When tetragonal IrLaP in I41md is calculated with DFT-PBEsol, the cell parameter a is 4.119 Å, the lattice constant c is 14.19 Å, the ρ_calc is 9.988 g cm⁻³, the avg. NN distance r_NN is 2.608 Å and the minimum atomic pair distance r_min is 2.371 Å. When it is measured, a = 4.149, c = 14.278 Å (X-ray diffraction).
We ran rVV10 on P substituting for Se (site 1 of 2) in Mo2SSe2Te in P3m1 (1 in 8) (remark: doubtful: it includes the strain energy of another functional's geometry) and found that its substitution energy is 1.03 eV.
When rhombohedral AlCInTe in R3m is calculated with DFT-PBEsol, the mean density of states in a window of roughly ±0.4 eV centred on E_F is 0.310 states/eV per atom.
When cubic CGe3Si4 in P-43m is calculated with PBE+D2, the mean atomic volume is 17.8 Å³/atom.
We ran DFT-PBEsol on Ta substituting for W (TaW) in tetragonal tungsten trioxide in P4/nmm (with 25% tantalum) and found that its computed widest DOS gap near the Fermi level E_F is 1.119 eV and its computed highest occupied to lowest unoccupied eigenvalue gap is 0.000 eV. Measurements on undoped WO3 (P21/c) find a band gap of 2.7 eV (indirect).
We ran optB88-vdW on a two-dimensional (2D) nanosheet of monoclinic AlSe (aluminum monoselenide) in C2/m (2 ML) and found that its E_vac − E_VBM is 5.12 eV.
We ran MACE-MPA-0 (machine-learned potential) on hexagonal BaKNa4 in P-6m2 and found that its G_H is 3.30 GPa, its isotropic Young's modulus in the Voigt–Reuss–Hill (VRH) scheme is 8.55 GPa, its single-crystal elastic constant C11 is 11.03 GPa, its single-crystal elastic constant C12 is 4.91 GPa, its single-crystal elastic constant C13 is 4.39 GPa and its single-crystal elastic constant C33 is 13.39 GPa.
We ran DFT-PBEsol on β-tin nitride(0001) (3.5 Å thick film) and found that its computed band gap is 1.13 eV. Experimentally, bulk Sn3N4 (γ, spinel, Fd-3m) has a band gap of 1.6 eV (direct, approximate).
We ran HSE06@PBE on beta-silicon nitride(0001) (4.4 Å thick film) and found that its computed smallest valence-to-conduction band gap at the same k-point is 2.783 eV. In experiments on bulk Si3N4 (Fd-3m), the band gap is 4.85 eV (powder, soft X-ray emission and absorption).
We ran MACE-MPA-0 (machine-learned potential) on a neutral W vacancy in WMoSe4 in P-6m2 (24-atom cell, from the pure elements) (remark: doubtful: it includes the strain energy of another functional's geometry) and found that its formation enthalpy is 3.03 eV.
When trigonal Li6NbO6Ta2 in P-31m is calculated with SCAN (remark: doubtful: it includes the strain energy of another functional's geometry), the E_f is -1.84 eV/atom.
We ran DFT-PBEsol on monoclinic ReSi4V in C2/m and found that its computed band gap is 0.00 eV.
We ran DFT-r2SCAN on a sheet of WMoSe3S and found that its computed band gap is 1.66 eV.
We ran optB88-vdW on 2H-copper aluminum oxide(11-20) in P63/mmc (5.8 Å thick film) and found that its E_vac − E_CBM is 3.56 eV.
When a (001) thin film of In (indium) (approximately 9 Å thick) is calculated with DFT-PBEsol, the cell parameter a is 3.441 Å, the avg. NN distance r_NN is 3.266 Å and the height difference Δz between the highest and lowest atoms is 6.550 Å.
We ran DFT-r2SCAN on Au substituting for Cu in CaCuP in P63/mmc (1 in 8) (remark: doubtful: the average over energy may be far from the value at the Fermi level itself, and can even change the other way) and found that its mean density of states in a window of roughly ±0.4 eV centred on E_F is 0.171 states/eV per atom.
When tetragonal ordered Ge0.5Si0.5O2 in P-421m is calculated with DFT-PBEsol, the cell parameter a is 4.305 Å, the lattice constant c is 5.581 Å, the ρ_calc is 5.289 g cm⁻³, the avg. NN distance r_NN is 1.795 Å and the minimum atomic pair distance r_min is 1.779 Å.
When the (100) surface of HfSnO4 in Cmmm (6.7 Å film) is calculated with DFT-r2SCAN, the avg. NN distance r_NN is 1.997 Å, the geometric slab thickness excluding atomic radii is 6.299 Å and the minimum atomic pair distance r_min is 1.947 Å.
We ran DFT-PBE on orthorhombic ordered Ge0.5Sn0.5O2(0 1 0) in Cmmm (13.3 Å thick film) and found that its surface energy is 0.93 J/m^2.
We ran DFT-PBEsol on orthorhombic CoFe3(0 1 0) in Immm (7.9 Å thick film) and found that its mean density of states in a window of roughly ±0.2 eV centred on E_F is 0.727 states/eV per atom, its electron spin polarization in an energy window around E_F is -37.02 % and its maximum site-projected spin moment is 2.673 Bohr magnetons.
When monoclinic Ge4Pb3Si4Sn in Cm is calculated with DFT-PBEsol, the mean atomic volume is 26.5 Å³/atom.
We ran PBE+D3(BJ) on wurtzite-derived zinc silicon nitride and found that its computed band gap is 3.44 eV.
When the (100) surface of CdZn4SSe4 in Imm2 (6.1 Å film) is calculated with DFT-PBE, the E_vac − E_CBM is 3.91 eV.
When a two-dimensional (2D) nanosheet of MoSe2 (molybdenum diselenide) is calculated with PBE0@PBE, the E_vac − E_VBM is 5.79 eV.
When tetragonal Bi2NbO8V(1 0 0) in I-4m2 (11.1 Å thick film) is calculated with DFT-r2SCAN, the avg. NN distance r_NN is 1.870 Å, the geometric slab thickness excluding atomic radii is 10.09 Å and the minimum atomic pair distance r_min is 1.668 Å.
When Mn substituting for Pb (MnPb) (6-fold site) in shandite-type Pb2Rh3Se2 (substituted fraction x = 1/8) is calculated with DFT (LDA), the mean density of states in a window of roughly ±0.4 eV centred on E_F is 0.450 states/eV per atom, the electron spin polarization in an energy window around E_F is 2.02 %, the net spin magnetic moment per cell is 4.964 Bohr magnetons and the maximum site-projected spin moment is 4.544 Bohr magnetons.
We ran DFT-PBEsol on rhombohedral NiPd2Pt in R3m (remark: doubtful) and found that its magnetization M is 0.26 Bohr magnetons per atom.
When orthorhombic CdPbSe2(1 0 0) in Pmn21 (4.0 Å thick film) is calculated with DFT-r2SCAN, the E_vac − E_CBM is 3.98 eV.
When orthorhombic Fe4Ni in Fmmm is calculated with PET-OMat-S (machine-learned potential), the G_H is 58.86 GPa and the isotropic Young's modulus in the Voigt–Reuss–Hill (VRH) scheme is 156.2 GPa.
When rhombohedral AlC2V in R3m is calculated with DFT-PBEsol, the minimum optical phonon frequency ω_min at the Γ point (imaginary modes negative) is 204.3 1/cm.
We ran DFT-PBEsol on Sn substituting for As (SnAs) (site 1 of 8) in monoclinic ordered In0.25Ga0.75As in Cm (substituted fraction x = 1/24) and found that its substitution energy is 1.34 eV.
We ran DFT-PBE on cubic CoMoSi(1 1 0) in F-43m (7.8 Å thick film) and found that its surface energy is 1.84 J/m^2.